DFT results

rhombohedral Ga₃O₇P (R3m), neutral interstitial lithium atom (Liᵢ), 33-atom cell by LDA -> theoretical largest spacing between adjacent energy levels near the Fermi level 3.612 eV, theoretical HOMO-LUMO energy gap ΔEHL 0.000 eV
monoclinic ordered In₀.₁₂₅Ga₀.₈₇₅Sb (Cm), close pair by r2SCANh -> theoretical largest spacing between adjacent energy levels near the Fermi level 0.491 eV, theoretical HOMO-LUMO energy gap ΔEHL 0.491 eV
tetragonal O₂SbTl (P4mm), substitutional zinc on the thallium site (Zn_Tl), under -2.25% of biaxial strain in the (001) plane (on the ordered crystal's own axes), 25% Zn by rev-vdW-DF2 -> theoretical largest spacing between adjacent energy levels near the Fermi level 0.588 eV, theoretical HOMO-LUMO energy gap ΔEHL 0.000 eV
tetragonal CuNaO (I4/mmm), neutral oxygen vacancy (V_O), 36-atom cell by PBE+D3(BJ) -> theoretical largest spacing between adjacent energy levels near the Fermi level 1.447 eV, theoretical HOMO-LUMO energy gap ΔEHL 1.447 eV
monoclinic ordered Hf₀.₅Zr₀.₅O₂ (C2/m) by LAK -> theoretical largest spacing between adjacent energy levels near the Fermi level 4.887 eV, theoretical HOMO-LUMO energy gap ΔEHL 4.887 eV
trigonal ordered Mg₀.₂₅Zn₀.₇₅O (P3m1), neutral oxygen vacancy (V_O) (site 2 of 4), 32-atom cell by HSE06@PBE -> theoretical largest spacing between adjacent energy levels near the Fermi level 2.075 eV, theoretical HOMO-LUMO energy gap ΔEHL 2.075 eV; vs observed: Mg0.25Zn0.75O (alloy, P63mc): band gap 3.83 eV (film, optical absorption)
monoclinic ordered FeGa₁.₅Al₁.₅ (P2/m) by AM05 -> theoretical largest spacing between adjacent energy levels near the Fermi level 0.251 eV, theoretical HOMO-LUMO energy gap ΔEHL 0.251 eV
tetragonal Ga₂O₄Zn (I4₁/amd) by PBE -> theoretical largest spacing between adjacent energy levels near the Fermi level 2.278 eV, theoretical HOMO-LUMO energy gap ΔEHL 2.278 eV